Computed values

r2SCAN, from the optical spectrum run on tetragonal SrInSn₂ in P4/mmm finished: plasma frequency of the Drude term = 7.21 eV
r2SCAN, averaged at 300 K run on orthorhombic magnesium germanium nitride in Pna2₁ finished: avg. mh* = 1.09 mₑ
DFT (r2SCAN) run on cubic CaRuH₃ in Pm-3m finished: ρph(300 K) along the best-conducting direction (r2SCAN) = 2.14 uOhm cm, maximum-to-minimum directional resistivity ratio from the r²SCAN functional = 1, ρph(77 K) from Ziman's resistivity formula = 0.25 uOhm cm, phonon-limited temperature coefficient of resistivity α (r2SCAN, 300 K) = 0.51 % per K, electron transport lifetime τtr at 300 K (Drude model, r2SCAN) = 85.8 fs, Drude plasma frequency calculated with r2SCAN = 5.16 eV
DFT (r2SCAN) run on trigonal SrMn₂Sb₂ in P-3m1 finished: electron effective mass m* = 0.79 mₑ
r2SCAN+rVV10 run on cubic thallium magnesium chloride in Pm-3m finished: static εr = 25.4
r2SCAN with independent particles and HSE06's gap run on Rb2OTe in P31m finished: high-frequency dielectric constant ε∞ in the independent-particle approximation = 3.81, Abbe coefficient = 9.9, polarization anisotropy of the absorption onset = 0.01 eV, α at λ = 589 nm = 0.00 per μm
hybrid DFT (HSE06) run on SrO in Pm-3m finished: calculated band gap = 4.33 eV [measured: SrO (Fm-3m): band gap = 5.8 eV]
r2SCAN+rVV10 run on K2NaInF6 in Fm-3m finished: mean atomic volume = 15.3 Å³/atom
time-dependent r2SCAN run on monoclinic AlWO₄ in C2/m finished: position of the main maximum of −Im(1/ε) in TD-DFT = 27.2 eV
r2SCAN+rVV10 run on triclinic K₃RhH₄F₁₀ in P-1 finished: enthalpy of formation = -2.23 eV atom⁻¹
DFT (r2SCAN) run on monoclinic NiP2 in C2/c finished: theoretical density = 4.55 g/cm^3, energy relative to the most stable decomposition products = 20 meV per atom, cohesive energy per atom = 4.22 eV atom⁻¹ [measured: density = 4.576 g/cm³ (x-ray)]
DFT (r2SCAN) run on hexagonal LuIn₂ in P6/mmm finished: energy relative to the most stable decomposition products = 58 meV per atom, DOS at EF = 0.38 per eV per atom
r2SCAN+rVV10 run on K4BeP2 in R-3m finished: theoretical density = 1.71 g/cm^3, energy relative to the most stable decomposition products = -55 meV per atom, cohesive energy per atom = 2.61 eV atom⁻¹
r2SCAN+rVV10 run on cubic Tl₃(SO₄)F in P-43m finished: calculated band gap = 2.65 eV
hybrid DFT (HSE06) run on schiavinatoite (NbBO₄) finished: calculated band gap = 4.24 eV
DFT (PBE) run on tetragonal CaPt₂CdH in P4/mmm finished: enthalpy of formation = -0.59 eV atom⁻¹
DFT (r2SCAN) run on orthorhombic HoCu₃I₆ in Pmn2₁ finished: theoretical density = 5.42 g/cm^3, energy relative to the most stable decomposition products = 28 meV per atom
hybrid DFT (HSE06) run on trigonal TlSbO₃ in P-31c finished: calculated minimum direct band gap = 3.53 eV
DFT (r2SCAN) run on rhombohedral CuNbCl₆ in R3 finished: enthalpy of formation = -1.26 eV atom⁻¹
DFT (r2SCAN) run on tetragonal lithium aluminum oxide in I4₁/amd finished: enthalpy of formation = -2.94 eV atom⁻¹ [measured: LiAlO2 (phase not stated): formation enthalpy = -1190 kJ/mol (298 K)]
r2SCAN+rVV10 run on rhombohedral KNaMg₂H₃F₃ in R-3m finished: energy relative to the most stable decomposition products = 38 meV per atom
r2SCAN+rVV10 run on Cs4PtH4 in I4/mmm finished: theoretical density = 4.87 g/cm^3, energy relative to the most stable decomposition products = 26 meV per atom, cohesive energy per atom = 2.41 eV atom⁻¹
hybrid DFT (HSE06) run on rhombohedral K₃Na₃H₂Te₂ in R-3m finished: calculated band gap = 3.46 eV
r2SCAN, of the electrons alone, at long wavelengths run on orthorhombic LiCaN in Pnma finished: n_max − n_min = 0.072, RI = 2.296
DFT (r2SCAN) run on tetragonal CuGaGeS₄ in I-4 finished: theoretical density = 3.86 g/cm^3, energy relative to the most stable decomposition products = -4 meV per atom [measured: CuGaGeS4 (tetragonal): density = 3.83 g/cm³ (directly measured density)]
r2SCAN+rVV10 run on monoclinic tantalum oxide dichloride in C2/m, temperature: 300 finished: highest directional κL at 300 K (r2SCAN+vdW) = 14.5 W/(m·K), r2SCAN-BTE orientationally averaged lattice thermal conductivity at 300 K in the isotopically pure limit = 10.00 W/(m·K), τ_4ph⁻¹/τ_tot⁻¹ for heat-carrying modes (r2SCAN-BTE, T = 300 K) = 12 %, Λ50 at 300 K (phonon BTE, r2SCAN) = 30.4 nm, BTE-calculated LTC along the a axis at 300 K using r2SCAN = 1.80 W/(m·K), lattice thermal conductivity along the b axis at 300 K (BTE, r2SCAN) = 14.44 W/(m·K)
r2SCAN+rVV10 run on 2H-WTe2 in P63/mmc finished: theoretical density = 9.46 g/cm^3, energy relative to the most stable decomposition products = 30 meV per atom, cohesive energy per atom = 4.55 eV atom⁻¹ [measured: WTe2 (orthorhombic, Pmn21): density = 9.51 g/cm³]
DFT (r2SCAN) run on tetragonal Be₂TiO₄ in I-42d finished: magnetization M = 0.00 μB/atom
r2SCAN+rVV10 run on triclinic thallium molybdate in P-1 finished: mean atomic volume = 18.2 Å³/atom [measured: Tl2MoO4 (P-3m1): volume = 19.68 Å³/atom (350 K, diffraction)]
r2SCAN+U run on monoclinic Li₂NiTiO₄ in P2/c finished: maximum on-site magnetic moment = 1.69 μ_B, volume magnetization μ0M = 0.00 T, energy of the lowest non-ferromagnetic order relative to the ferromagnetic state = -4 meV per magnetic atom
r2SCAN+rVV10 run on trigonal KAcPo₂ in P3m1 finished: mean atomic volume = 48.9 Å³/atom
DFT (r2SCAN) run on rhombohedral Rb₂Sr(CO₃)₂ in R-3m (remark: without LO-TO splitting) finished: highest optical phonon frequency at Γ = 1417 cm⁻¹